Simulation summary

[GGA-PBEsol] cubic lead titanate (remark: without LO-TO splitting): ω_max(Γ) = 487 1/cm; vs experimental value: PbTiO3 (tetragonal perovskite, P4mm): highest zone-centre phonon = 626.8 cm⁻¹ (ceramic, 300 K, unpolarised Raman)
[HSE06@PBE] Ba2PbWO6 (I4/m), on the lattice of Ba2CaWO6: theoretical minimum direct band gap = 2.685 eV